Simulation summary

crystal & symmetry & system & theory & remark & result & experimental value \\
\hline
MgInCu & P4/nmm, #129 & - & rVV10 & doubtful: it includes the strain energy of another functional's geometry & formation energy -0.03 eV atom⁻¹ & - \\
CuAlS2 & P63/mmc & +2.4% uniaxial strain along [11-20] & GAM & - & lowest q = 0 optical phonon frequency ν_opt (minus sign if imaginary) 25.19 cm^-1; mean clamped-ion dielectric constant 6.059; mean long-wavelength refractive index 2.462 & unstrained CuAlS2 (chalcopyrite, I-42d): refractive index 2.4 \\
Fe2In3 & P-3m1 & - & PET-OMat-S (machine-learned potential) & without LO-TO splitting & maximum zone-center phonon frequency (no LO-TO splitting) 226 cm^-1 & - \\
Ba6Bi2SbBr3 & C2/m, #12 & - & PBEsol & - & shear sound speed (polycrystalline) 1.525 km s⁻¹; Debye temperature from elastic constants 146.3 K & - \\
Ca3STe2 & I4/mmm, #139 & - & PBEsol & - & mean atomic volume 28.4 Å^3/atom & - \\
AuSnSb & P3m1, #156 & - & PBEsol & - & c13 59.44 GPa; c33 91.85 GPa; c44 37.11 GPa; Hill-averaged Poisson ratio 0.372; aggregate compressional wave velocity VP 3.003 km s⁻¹; shear sound speed (polycrystalline) 1.357 km s⁻¹ & - \\
SnGeMoSiO6 & R3, #146 & - & rVV10 & - & N(E) within ~0.4 eV of EF 0.320 states/eV per atom; spin polarisation in the vicinity of the Fermi level 99.19 %; G_VRH 16.58 GPa; isotropic Young's modulus in the Voigt–Reuss–Hill (VRH) scheme 44.72 GPa; c11 150.1 GPa; c12 104.3 GPa & - \\
ordered Ga0.4Al0.6P & R3m, #160 & external pressure of 2 GPa & r2SCAN & - & calculated lowest direct band-gap energy E_dir 2.477 eV & - \\
Ge3Si5 & R3m & - & LAK & doubtful: it includes the strain energy of another functional's geometry & formation energy 0.04 eV atom⁻¹ & - \\
TiGaSi & Cmcm, #63 & biaxially strained by +1.2% in the (001) plane & LDA & - & N(E) within ~0.2 eV of EF 0.502 states/eV per atom; energy difference ΔE with respect to the unstrained lattice 2.995 meV atom⁻¹; average in-plane stress (σxx + σyy)/2 (tensile > 0) 2.714 GPa & - \\
Mg2ZnO3 & Immm & - & PET-MAD-S 1.6 (machine-learned potential) & - & mean atomic volume 9.4 Å^3/atom & - \\
MgIr3 & Imm2, #44 & - & PET-OMat-S (machine-learned potential) & - & mean atomic volume 14.7 Å^3/atom & - \\
MgNiCuZn & F-43m, #216 & external pressure of 10 GPa & r2SCAN & - & lattice parameter a 5.777 angstrom; crystallographic density Dx 7.302 g cm⁻³; average nearest-neighbor distance 2.501 angstrom; smallest first-neighbour distance of zinc 2.501 angstrom; longest Zn bond length in the first coordination shell 2.501 angstrom; relative change in volume ΔV/V0 -7.078 % & - \\
Sc3NiAu2 & P4/mmm & - & MS0 & - & N(E) within ~0.2 eV of EF 0.609 states/eV per atom & - \\
MgCd3STe3 & Pm, #6 & - & HSE06 & - & mean atomic volume 32.2 Å^3/atom & - \\
hcp elemental magnesium & P63/mmc, #194 & - & MEAM (force field) & - & mean atomic volume 23.2 Å^3/atom & volume 23.24 Å³/atom (diffraction) \\
Li2AuCu3 & P4/mmm, #123 & - & WC & - & N(E) within ~0.2 eV of EF 0.302 states/eV per atom & - \\
Ga4In2N2Sb3As & P1, #1 & - & HSE06 & - & formation energy -0.11 eV atom⁻¹ & - \\
Co2CuAl3 & C2/m, #12 & - & MACE-MPA-0 (machine-learned potential) & - & formation energy -0.48 eV atom⁻¹ & - \\
Ba3Ga3Ge2SbO14 & P321, #150 & - & SevenNet-l3i5+D3(BJ) (machine-learned potential) & - & formation energy -2.23 eV atom⁻¹ & - \\
VIn3O4Cl4 & Fmm2, #42 & - & r2SCAN+D3(BJ)-ATM & - & net spin moment 0.17 μB/atom & - \\
La8AgAuAl2 & I4/mmm & +4.5% shear strain between [100] and [001] & r2SCAN & - & average nearest-neighbor distance 3.202 angstrom; smallest first-neighbour distance of silver 3.211 angstrom; longest Ag bond length in the first coordination shell 3.328 angstrom & - \\
Ga6NP5 & Pmm2 & - & r2SCAN & - & mean atomic volume 18.6 Å^3/atom & - \\
VWS2Te2 & P3m1 & - & rVV10 & - & formation energy -0.48 eV atom⁻¹ & - \\